Simulation summary

rev-vdW-DF2 run on WMo₃S₄Te₄ (No. 187), +2.25% shear deformation between [11-20] and [1-100] finished: energy difference ΔE with respect to the unstrained lattice = 1.332 meV per atom, shear stress = 1.153 GPa
DFT (LDA) run on chalcopyrite silver aluminum diselenide, uniaxial [001] strain of -0.5% finished: theoretical minimum vertical band gap = 1.004 eV; vs lab value: unstrained AgAlSe2 (I-42d): band gap 2.55 eV
PET-OMat-S (machine-learned potential) run on MnAu₆Ag₂ (No. 12), -2.4% biaxial strain parallel to (100) finished: atomic volume = 17.3 Å³ per atom
HISS run on MnIrNiAl (No. 47) (remark: doubtful: it relaxed to a cell whose proportions differ from the given one's by over 8%) finished: electronic density of states near the Fermi level (within about 0.2 eV) = 0.143 states/eV per atom, spin polarization near the Fermi level = 58.51 %, maximum site-projected spin moment = 4.159 μB